PBEsol predicts that Mn2SiB (space group Pmn21) has a volume of 10 Å³/atom.

PBE predicts that Cs2RbI3 (space group I4/mmm) has a volume of 59 Å³/atom.

Measurements on YFe5 (P6/mmm) find a volume of 13.90 Å³/atom (diffraction). LDA gives YFe5 (space group P6/mmm) a volume of 13 Å³/atom.

When Pd (Fm-3m) is measured, the volume is 14.71 Å³/atom (diffraction). PBE gives Pd (space group Im-3m) a volume of 15 Å³/atom.

LDA predicts that CdPbTe2 (space group R3m) has a volume of 38 Å³/atom.

PBE predicts that Li3Mn2Si (space group Fd-3m) has a volume of 16 Å³/atom.

PBE predicts that GeHf5N8 (space group I-4) has a volume of 15 Å³/atom.

PET-MAD-S 1.6+D3(BJ) (machine-learned potential) predicts that ScTaCl8 (space group P2) has a volume of 26 Å³/atom.

LDA predicts that CuAu-ordered Ga2SbAs (space group P-4m2) has a volume of 25 Å³/atom.

Experiment gives unstrained TiN (Fm-3m) a volume of 9.51 Å³/atom (diffraction). PBEsol predicts that TiN (-1% (110) biaxial strain) has a volume of 9 Å³/atom.

GFN1-xTB (tight binding) gives AlInP2 (space group P3m1) a volume of 24 Å³/atom.

Measurements on unstrained SnO2 (P42/mnm) find a volume of 11.91 Å³/atom (diffraction). revTPSS gives rutile SnO2 (space group P42/mnm) (+1.6% biaxial strain in the (001) plane) a volume of 13 Å³/atom.

PET-OMat-S (machine-learned potential) gives PbMg (space group Pmma) (+1% uniaxial strain parallel to [010]) a volume of 27 Å³/atom.

MACE-MPA-0 (machine-learned potential) predicts that AlIn5P6 (space group P-4m2) has a volume of 26 Å³/atom.

SevenNet-l3i5+D3(BJ) (machine-learned potential) gives AlInCu2O4 (space group P2/m) a volume of 12 Å³/atom.

Stillinger-Weber (force field) predicts that Cd2HgSeTe2 (space group I-4m2) has a volume of 32 Å³/atom.